HfTi3Pd2 (No. 99) by DFT-r2SCAN => a-axis length 3.141 Å, unit-cell edge length c 10.20 Å
Co2FeSi (No. 123), Mn_Fe defect, 1 in 8 by DFT-PBEsol => a-axis length 3.881 Å, unit-cell edge length c 2.850 Å, average bond length at the dopant site (8 nearest neighbors) 2.420 Å, relative change in volume per atom 0.219 %
rock salt scandium monosulphide, Li_Sc defect, 25% Li by DFT-r2SCAN => a-axis length 5.199 Å, average bond length at the dopant site (6 nearest neighbors) 2.600 Å, relative change in volume per atom -1.039 %
AmP (Fm-3m) by DFT-PBEsol => a-axis length 5.632 Å, theoretical density 10.19 g/cc, mean nearest-neighbour distance 2.816 Å, separation of the closest pair of atoms 2.816 Å; vs experiment: a = 5.711 Å